Computed values

## Na6(PF6)F6 (space group P-1, no. 2)
r2SCAN meta-GGA results
average volume per atom: 13.6 Å3/atom

## Zr3RuCu2 (space group P-3m1, no. 164)
r2SCAN meta-GGA results
ε_2 at 0.5 eV excluding the intraband (Drude) term: 82
ε_2 at 0.75 eV excluding the intraband (Drude) term: 51
ε_2 at 1 eV excluding the intraband (Drude) term: 35
ε_2 at 1.25 eV excluding the intraband (Drude) term: 33
ε_2 at 1.5 eV excluding the intraband (Drude) term: 30
ε_2 at 2 eV excluding the intraband (Drude) term: 17

## Ir2NiGa (space group Fm-3m, no. 225)
r2SCAN meta-GGA results
unscreened plasma frequency: 5.22 eV
root-mean-square Fermi velocity: 4.26 ×10⁵ m/s
interconnect figure of merit ρλ: 10.1 ×10⁻¹⁶ Ω m²
degree of transport spin polarisation: 51 %

## C6H8CaN2O8S2 (space group P-1, no. 2)
r²SCAN+rVV10 results
conduction-band effective mass: 5.40 mₑ

## DyZn3 (space group Pnma, no. 62)
r2SCAN meta-GGA results
ε_2 at 3 eV excluding the intraband (Drude) term: 15
ε_2 at 5 eV excluding the intraband (Drude) term: 7.2

## Y5Co4 (space group C2/m, no. 12)
r2SCAN meta-GGA results
closest Co–Co contact distance: 2.22 angstrom
Y–Co nearest-neighbor distance: 2.82 angstrom

## PrNi2B2C (space group I4/mmm, no. 139)
r2SCAN meta-GGA results
remark: metallic, and in good metals electrons carry most of the heat
electronic thermal conductivity κ_e at 300 K estimated using the Wiedemann-Franz law: 45 W m⁻¹ K⁻¹
ratio of bulk to shear moduli (K/G): 2.36
longitudinal speed of sound: 6.31 km s⁻¹
transverse acoustic velocity: 3.28 km s⁻¹
average sound velocity: 3.68 km s⁻¹
Debye temperature T_D: 486 K
minimal lattice thermal conductivity (k_min): 1.4 W m⁻¹ K⁻¹

## Ba2SrSi6 (space group P6/mmm, no. 191)
r2SCAN meta-GGA results
ε_2 at 3 eV excluding the intraband (Drude) term: 10
ε_2 at 5 eV excluding the intraband (Drude) term: 7.4

## Y2VCoSi2C (space group Cm, no. 8)
r2SCAN meta-GGA results
volume-specific absorption cross-section σ_abs/V of a small sphere in H₂O (400–700 nm): 14 μm²/μm³
volume-specific absorption cross-section σ_abs/V of a small sphere in H₂O (700–1350 nm): 4.7 μm²/μm³

## LaAg2Zn (space group C2/c, no. 15)
r2SCAN meta-GGA results
remark: elastically unstable
density ρ: 7.98 g cm⁻³

## BaRu3O12 (space group R3c, no. 161)
r2SCAN meta-GGA results
N(E_F): 0.75 per eV per atom

## Hf2CoB2 (space group P4/mbm, no. 127)
r2SCAN meta-GGA results
principal EFG component V_zz at the Hf site: -14.8 ×10²¹ V/m²
EFG asymmetry (Hf): 0.95
magnitude of the Hf quadrupole coupling constant: 1205 MHz
highest pure quadrupole resonance frequency of hafnium: 233 MHz
principal EFG component V_zz at the Co site: 2.35 ×10²¹ V/m²
EFG asymmetry (Co): 0.00

## MoTeSe (space group R3m, no. 160)
r²SCAN+rVV10 shifted to the HSE06 gap results
n_∞: 3.78
high-frequency dielectric constant ε_∞: 14.3
refractive index at 589 nm: 4.58
Δn(λ → ∞): 0.795
double refraction for 589 nm light: 1.095
direct absorption onset at α = 1 μm⁻¹: 1.68 eV

## La6Ag5Sn (space group Immm)
r2SCAN meta-GGA results
ε_1 at 633 nm: -4.8
ε_2 at 633 nm: 14

## Eu3SbO6 (space group R-3, no. 148)
r2SCAN meta-GGA results
total magnetic moment per atom: 2.00 Bohr magnetons per atom

## Ta2Fe6B (space group I4/mmm, no. 139)
r2SCAN meta-GGA results
E_f: 0.08 eV atom⁻¹

## Rh4Zn3In (space group R-3m, no. 166)
r2SCAN meta-GGA results
reflectance (λ = 450 nm): 52 %
reflectance (λ = 550 nm): 53 %
reflectance (λ = 633 nm): 49 %
reflectance (λ = 650 nm): 49 %

## RbK3Tl4Cl8 (space group R-3m, no. 166)
r²SCAN+rVV10 results
n-type DOS effective mass: 0.50 mₑ
conduction-band effective DOS at 300 K: 8.9e+18 cm⁻³
energy difference between the first and second conduction bands: 0.24 eV
hole effective mass m_h*: 3.0 mₑ
effective hole mass for density of states calculations: 3.2 mₑ
valence band effective density of states N_v at 300 K: 1.5e+20 cm⁻³

## VPd2Au5 (space group Pbam, no. 55)
r2SCAN meta-GGA results
3d orbital population per V atom (occupied states): 3.7
V 3d-band center vs. E_F (occupied states): -1.71 eV
4d orbital population per Pd atom (occupied states): 9.4
Pd 4d-band center vs. E_F (occupied states): -2.54 eV
5d orbital population per Au atom (occupied states): 9.7
Au 5d-band center vs. E_F (occupied states): -4.43 eV

## Sc6Al2ON (space group Fm-3m, no. 225)
r2SCAN meta-GGA results
E_f: -1.39 eV atom⁻¹

## Y2RhBi (space group P21/m, no. 11)
r²SCAN+rVV10 results
volume-specific absorption cross-section σ_abs/V of a small sphere in H₂O (400–700 nm): 15 μm²/μm³
volume-specific absorption cross-section σ_abs/V of a small sphere in H₂O (700–1350 nm): 4.9 μm²/μm³

## Cr2VI6 (space group C2/m, no. 12)
r²SCAN+U+rVV10 shifted to the HSE06 gap results
n_∞: 2.21
high-frequency dielectric constant ε_∞: 4.90
refractive index at 589 nm: 2.23
Δn(λ → ∞): 0.145
double refraction for 589 nm light: 0.532
direct absorption onset at α = 1 μm⁻¹: 1.83 eV

## Mn4Ta2O9 (space group P-3c1, no. 165)
HSE06 hybrid DFT results
maximum absolute local magnetic moment on Mn (atomic-sphere integration): 4.23 μB
measured: ordered moment 4.8 μB (trigonal corundum-derived, for Mn, 1 K, powder neutron diffraction)

## ordered Sn0.75Ge0.25Te (space group R3m, no. 160)
GW (G0W0@HSE06) results
calculated smallest direct gap: 0.40 eV
Z(VBM): 0.77
quasiparticle residue at the bottom of the conduction band: 0.78
calculated band gap with SOC: 0.25 eV
calculated minimum vertical band gap in the presence of SOC: 0.25 eV

## CrPd4Cu (space group P4/mmm, no. 123)
r2SCAN meta-GGA results
unscreened plasma frequency: 4.10 eV
root-mean-square Fermi velocity: 4.12 ×10⁵ m/s
interconnect figure of merit ρλ: 14.0 ×10⁻¹⁶ Ω m²
min. plasma freq.: 2.92 eV
largest principal plasma frequency: 4.58 eV
ρ_0λ along the best axis: 11.7 ×10⁻¹⁶ Ω m²

## Rh2CoSn (space group I4/mmm, no. 139)
r2SCAN meta-GGA results
unscreened Drude plasma energy: 4.64 eV
smallest eigenvalue of the unscreened plasma frequency tensor: 4.03 eV
lowest plasmon excitation energy: 17.91 eV
α_s (opaque sample): 46 %
T_lum (film thickness 10 nm): 26 %
width of the hyperbolic frequency range: 0.00 eV

## ZnHfF6 (space group R-3, no. 148)
r2SCAN meta-GGA results
average Bader volume of Zn: 8.4 Å³
average Bader volume of Hf: 9.8 Å³
average Bader volume of F: 15.8 Å³

## KTeOF3 (space group P42/n)
r2SCAN meta-GGA results
2p orbital population per O atom (occupied states): 5.0
mean energy of the filled oxygen 2p states measured from the valence band edge: -2.33 eV
2p orbital population per F atom (occupied states): 5.7
mean energy of the filled fluorine 2p states measured from the valence band edge: -3.13 eV

## K2SnSeS (space group P21/m, no. 11)
r²SCAN+rVV10 results
mean energy of the filled selenium 4p states measured from the valence band edge: -1.91 eV
3p orbital population per S atom (occupied states): 5.1
mean energy of the filled sulfur 3p states measured from the valence band edge: -1.53 eV

## Cs2FeO4 (space group Pnma)
HSE06 hybrid DFT results
calculated smallest direct gap: 3.53 eV

## MgNiCoO4 (space group Imma, no. 74)
r²SCAN+U results
E_f: -1.66 eV atom⁻¹

## VP4O12 (space group C2/m, no. 12)
HSE06 hybrid DFT results
calculated smallest direct gap: 3.02 eV